First-principles data

[r²SCAN+rVV10] beta-InSe, Nb at the Se position, substituted fraction x = 1/16: unit-cell edge length a = 4.022 Å, c-axis length = 16.30 Å, ⟨d⟩ from the doped site to its 3 NNs = 2.712 Å, ΔV/V (per-atom volumes) = -3.914 %
[DFT-r2SCAN] CsHgFCl2 [P21/m], O substituting for F, 1 in 6: unit-cell edge length a = 7.494 Å, b lattice parameter = 4.673 Å, c-axis length = 8.477 Å, average distance from the dopant site to its nearest neighbor = 2.019 Å, ΔV/V (per-atom volumes) = 0.640 %
[r²SCAN+D3(BJ)] Zr2TiSn2Se10 [#156], Al at the Sn position (site 1 of 2), substituted fraction x = 1/6: unit-cell edge length a = 3.751 Å, c-axis length = 30.25 Å, ⟨d⟩ from the doped site to its 6 NNs = 2.573 Å, ΔV/V (per-atom volumes) = -2.305 %
[DFT-r2SCAN] LaYZnAl [#216], Hf at the La position, substituted fraction x = 1/8: unit-cell edge length a = 7.334 Å, ⟨d⟩ from the doped site to its 8 NNs = 2.943 Å, ΔV/V (per-atom volumes) = -2.614 %
[DFT-r2SCAN] TiCoNiCu [#47]: unit-cell edge length a = 3.338 Å, b lattice parameter = 3.636 Å, c-axis length = 3.815 Å
[DFT-r2SCAN] MgZn5S3Te3 [#156]: unit-cell edge length a = 4.110 Å, c-axis length = 20.05 Å
[r²SCAN+D3(BJ)] In2Ga2S3Se3 [#8]: unit-cell edge length a = 6.594 Å, b lattice parameter = 3.771 Å, c-axis length = 18.73 Å
[r²SCAN+D3(BJ)] TaW3S8 [#44]: unit-cell edge length a = 3.209 Å, b lattice parameter = 24.54 Å, c-axis length = 5.561 Å
[DFT-HSE06] Cs2TlVSe4 [#121]: unit-cell edge length a = 8.664 Å, c-axis length = 7.828 Å, ρ = 4.731 g/cm³, ⟨dNN⟩ = 2.706 Å, shortest interatomic contact = 2.273 Å
[DFT-PBEsol] GdCrO4 zircon: unit-cell edge length a = 7.163 Å, c-axis length = 6.256 Å, ρ = 5.654 g/cm³, ⟨dNN⟩ = 1.799 Å, shortest interatomic contact = 1.692 Å; vs lab value: a = 7.204, c = 6.315 Å (diffraction)
[DFT-r2SCAN] chalcopyrite ZnSiP2, Sc at the Zn position, substituted fraction x = 1/8: unit-cell edge length a = 5.430 Å, c-axis length = 10.43 Å, ⟨d⟩ from the doped site to its 4 NNs = 2.514 Å, ΔV/V (per-atom volumes) = 1.853 %
[DFT-HSE06] BeAg2GeSe4 [I-4]: unit-cell edge length a = 5.940 Å, c-axis length = 10.48 Å